Simulation summary

r2SCAN predicts that NiZnAl4 [I41/amd] has a density of 4.01 g/cm³, an energy above competing phases of 9 meV/atom, a cohesive energy of 3.68 eV/atom and a states at Fermi level of 0.30 per eV per atom.
the study of adsorption in HSE06 (starting from r²SCAN's structures) predicts that the (001) surface of monoclinic Pd₅Sn₇ [C2] has an adsorption energy of H by HSE06 of 0.07 eV, an adsorption energy of CO by HSE06 of -0.725 eV and an adsorption energy of H less that of CO by HSE06 of 0.80 eV.
r²SCANh predicts that triclinic Mg₁₆Sn₈Ge₈SbP₃₁ [P1] has a theoretical band gap of 2.23 eV.
r2SCAN gives tetragonal ScAl₂Ge [I4/mmm] a volume of 17.3 Å³ per atom.
r²SCAN with the RPA's correction predicts that W [Im-3m] has a mean energy of a set of vacancies with the RPA's correction of 4.09 eV.
r²SCAN, with faces that a learned potential relaxed and DFT didn't gives monoclinic SrNiZn [C2/m] a formation energy of a 5 nm particle, from slabs that a learned potential relaxed and DFT didn't of 0.000 eV per atom.
Measurements on YRh3B (Pm-3m) find a volume of 14.44 Å³/atom (diffraction). RPBE predicts that perovskite-type YRh3B [Pm-3m] (compare: elements) has a volume in RPBE of 15.12 Å³ per atom, a formation energy in RPBE of -0.774 eV per atom and a largest moment on an atom in RPBE of 0.00 μB.
PET-MAD scaled to r²SCAN, in a cluster expansion on structures that the potential relaxed and DFT didn't gives cubic LiPd₂Sn [Fm3̄m] (pair: Li Sn) a disordering temperature by a learned potential's cluster expansion, scaled to DFT of 3640 K, a temperature of full disorder by a learned potential's cluster expansion, scaled to DFT of 3940 K, a share of antisites at 1000 K by a learned potential's cluster expansion, scaled to DFT of 0.0 % and an ordering energy by a learned potential's cluster expansion, scaled to DFT of 132 meV per atom.